DFT results

At the r2SCAN+rVV10 level, C2H3As in Cmc2_1, #36 shows a volume of 13.6 Å³ per atom.
At the DFT (PBEsol) level, Co2Se3 in P21/m (-0.5% uniaxial strain along [001]) shows a volume of 16.2 Å³ per atom.
According to MACE-MPA-0 (machine-learned potential), Cr2Ti2HfN5 in R3m, #160 (R3m order with 30% unlike pairs) (remark: not the ground state) has a volume of 9.6 Å³ per atom.
At the MACE-MPA-0 (machine-learned potential) level, α-MoNiO4 (+2.4% biaxial strain in the (001) plane) shows a volume of 13.2 Å³ per atom.
According to PET-MAD-S 1.6 (machine-learned potential), Ag2MgGeS4 in I-42m has a volume of 19.5 Å³ per atom.
At the HSE06+D3 level, SeO2 in Cc, #9 shows a volume of 16.8 Å³ per atom. Measurements on SeO2 (P42/mbc) find a volume of 14.75 Å³/atom (286 K, diffraction).
According to DFT (PBEsol), Ga3InN3Sb in P3m1, #156 has a volume of 16.3 Å³ per atom.
According to DFT (PBEsol), CdSe in P4_2/mnm, #136 (+4.5% biaxial strain in the (100) plane) has a volume of 29.6 Å³ per atom. Measurements on unstrained CdSe (P63mc) find a volume of 28.05 Å³/atom (diffraction).